Crystal, Symmetry, System, Functional, Remark, Result, experiment
BaMg2SeS2, "Immm, no. 71", -, PET-OMat-S+D3(BJ) (machine-learned potential), -, Voigt–Reuss–Hill shear modulus 30.74 GPa; E_Hill 77.63 GPa; Hill-averaged Poisson ratio 0.263; longitudinal wave velocity of the polycrystalline aggregate 4.980 km/s; polycrystalline shear wave velocity 2.826 km/s; elastic Debye temperature θ_D 325.9 K, -
KB3S5, "P1, no. 1", uniaxially strained by -1.2% along [010], GW (G0W0 from HSE06), -, calculated min. direct gap 4.686 eV, -
LaPdGeO, "P4/nmm, no. 129", -, PBEsol, -, lowest Γ-point phonon frequency excluding acoustic modes (imaginary reported as negative) -103.2 cm-1, -
Cs2RbTlCl4, "I4/mmm, no. 139", uniaxially strained by +1% along [001], PBEsol+D3(BJ), -, E_strained − E_unstrained 0.493 meV atom⁻¹; uniaxial stress (tension positive) 0.431 GPa, -
ZnGe, Cm, -, r2SCAN, -, DOS within ~0.2 eV of E_F 0.444 states/eV per atom, -
RbLi2H3, "Immm, no. 71", -, r²SCAN+D4, -, reciprocal of the direction-averaged inverse hole effective mass 0.510 m_e, -
Sr2Cu2SiGe, "P-6m2, no. 187", -, r2SCAN, -, E_f -0.43 eV per atom, -
RbTlTe, "R3m, no. 160", -, r2SCAN, -, E_f -0.77 eV per atom, -
Hf2Mo3VC6, "P3m1, no. 156", -, r²SCAN+SOC, -, DOS within ~0.4 eV of E_F 0.427 states/eV per atom, -
Mo2SSe2Te, "Pm, no. 6", (001)-plane biaxial strain: -2%, SevenNet-l3i5+D3(BJ) (machine-learned potential), -, "E_strained − E_unstrained 9.633 meV atom⁻¹; average in-plane normal stress (+ tensile, − compressive) -3.896 GPa", -
Ta3Sn, "Cmcm, no. 63", -, HSE06, -, DOS within ~0.2 eV of E_F 0.594 states/eV per atom, -
Mg2CdZnO4, "P-4m2, no. 115", "+1% uniaxial deformation along [001], cell otherwise fixed", PBEsol, -, calculated min. direct gap 1.286 eV, -
body-centered cubic sulfur hexafluoride, -, 8 GPa, rVV10, -, cell volume per atom 11.1 Å3/atom, SF6 (C2/m) at ambient pressure: volume = 12.64 Å³/atom (diffraction)
TaAg2Cu3, "P4mm, no. 99", -, optB88-vdW, -, DOS within ~0.2 eV of E_F 0.500 states/eV per atom, -
Ti4Pt, "R-3m, no. 166", -, PET-OMat-S (machine-learned potential), without LO-TO splitting, highest phonon wavenumber at q = 0 (without LO–TO splitting) 250 cm-1, -
Sr2ZnAl3, "Cm, no. 8", -, PBEsol, -, lowest Γ-point phonon frequency excluding acoustic modes (imaginary reported as negative) 89.96 cm-1; electron-phonon mass enhancement parameter λ 0.336; electron mean free path λ (300 K) 7.030 nm, -